PdAu2F5 in C2/m was studied in r²SCAN+D3(BJ), where its volume equals 15.2 Å³/atom.

Al3In5P4Sb4 in R3m (+1.6% (0001) biaxial strain) was studied in DFT-PBEsol, where its volume equals 28.4 Å³/atom.

Within SevenNet-0 (machine-learned potential), intermetallic Ru3Pt2Ag in Cm is found to have a volume of 15.3 Å³/atom.

Within DFT-PBEsol, CaFeRhP2 in I-4m2 is found to have a volume of 14.6 Å³/atom.

Within DFT-PBEsol, Pb3Mg3Se2Te4 in P3m1 is found to have a volume of 35.6 Å³/atom.

intermetallic BaHgSn in P6_3/mmc was studied in SG4, where its volume equals 32.4 Å³/atom. Experiment gives it a volume of 33.17 Å³/atom (diffraction).

Within DFT-PBEsol, ordered Hg0.5Zn0.5S in P6_3mc is found to have a volume of 22.2 Å³/atom.

HfNiAl in P-62m was studied in CHGNet 0.3.0 (machine-learned potential) (remark: doubtful: it relaxed to a cell whose proportions differ from the given one's by over 8%), where its volume equals 15.6 Å³/atom.

SrSbAsO6 in P-31m was studied in SevenNet-l3i5 (machine-learned potential), where its volume equals 14.0 Å³/atom.

hafnium niobium telluride (Hf2NbTe6) in C2/m was studied in HSE06+D3(BJ), where its volume equals 27.2 Å³/atom.

Heusler AlCo2Ti in Fm-3m was studied in rVV10, where its volume equals 12.5 Å³/atom.

strontium gallium sulfide (Sr3Ga2S6) in I4/mmm was studied in TM, where its volume equals 23.6 Å³/atom.

RbNa2AsF6 in Fm-3m was studied in MS-PBEl, where its volume equals 20.5 Å³/atom.

Pb3Si2C3 in Fmm2 was studied in vdW-DF2, where its volume equals 23.0 Å³/atom.

Within HISS, intermetallic MoAg7 in I4/mmm (remark: not the ground state) is found to have a volume of 18.3 Å³/atom.

intermetallic TaNb3Mo3Al in R3 (+0.75% (11-20) biaxial strain) was studied in DFT-r2SCAN, where its volume equals 16.9 Å³/atom.

Hg2Cd4SeSTe4 in C222 (+1% (001) biaxial strain) was studied in DFT-HSE06, where its volume equals 32.7 Å³/atom.

Within DFT-r2SCAN, Ta7Nb in C2/m is found to have a volume of 18.1 Å³/atom.

Within DFT-r2SCAN, ordered Mn8Sn0.5Ge0.5 in C2/m (uniaxial strain ε = +3.6% along [010]) is found to have a volume of 11.3 Å³/atom.

intermetallic Ta2IrNi8 in C2/m (-0.75% (001) biaxial strain) was studied in PET-OMat-S (machine-learned potential), where its volume equals 12.2 Å³/atom.

SrRh2Se6 in P-31m was studied in DFT-r2SCAN, where its volume equals 23.6 Å³/atom.

4H-GeC in P63mc (-4.5% uniaxial strain along [0001]) was studied in MACE-MPA-0 (machine-learned potential), where its volume equals 12.0 Å³/atom.

Within EAM (force field), intermetallic Pd3CoPtNi5 in Pm (+3% (001) biaxial strain) is found to have a volume of 12.9 Å³/atom.

magnesium tin zinc oxide (Mg2Sn3ZnO6) in Pm was studied in r²SCAN+rVV10, where its volume equals 15.4 Å³/atom.